According to r2SCAN+D4, NaCl-type YbSe has a bulk modulus of 58 GPa. In the lab, it shows a bulk modulus of 61 GPa (powder, high-pressure X-ray diffraction). According to optB88-vdW, under hydrostatic pressure, tetragonal BaWO4 has a bulk modulus of 63 GPa. Experiment gives it a bulk modulus of 57 GPa (scheelite, powder x-ray diffraction under pressure). At the PBE0, Reuss's bound, as under hydrostatic pressure level, 2H-MoSe2 (space group P63/mmc) shows a bulk modulus of 3 GPa. Experiment gives it a bulk modulus of 45.7 GPa (2H, high-pressure X-ray diffraction). At the vdW-DF-cx level, γ-Ge3N4 shows a bulk modulus of 229 GPa. When Ge3N4 (Fd-3m) is measured, the bulk modulus is 322 GPa (laser ultrasonics). According to revPBE, Reuss's bound, as under hydrostatic pressure, antigorite (Mg48Si34O85(OH)62) has a bulk modulus of 34 GPa. According to LAK, Er (space group P63/mmc) has a bulk modulus of 46 GPa. Measurements on it find a bulk modulus of 44.4 GPa (hexagonal). According to revPBE+D3, NH4Cl (space group P-43m) has a bulk modulus of 27 GPa. Measurements on NH4Cl (solid, Pm-3m) find a bulk modulus of 17.8 GPa (298 K, adiabatic). At the RPA level, A15 Nb3Sn (space group Pm-3n) (on the r2SCAN structure) shows a bulk modulus of 171 GPa. Experiment gives it a bulk modulus of 165 GPa (A15, 35 K, adiabatic). At the rev-vdW-DF2 level, hexagonal TiB2 shows a bulk modulus of 257 GPa. Experimentally, it has a bulk modulus of 244 GPa. According to r2SCANh, rock salt YbS has a bulk modulus of 61 GPa. Experiment gives it a bulk modulus of 74 GPa. At the r2SCAN+rVV10 level, huntite-type YAl3(BO3)4 shows a bulk modulus of 209 GPa. According to PBEsol, under hydrostatic pressure, ilmenite (FeTiO3) has a bulk modulus of 203 GPa. Experimentally, it has a bulk modulus of 170 GPa (ilmenite, refined with K' = 8).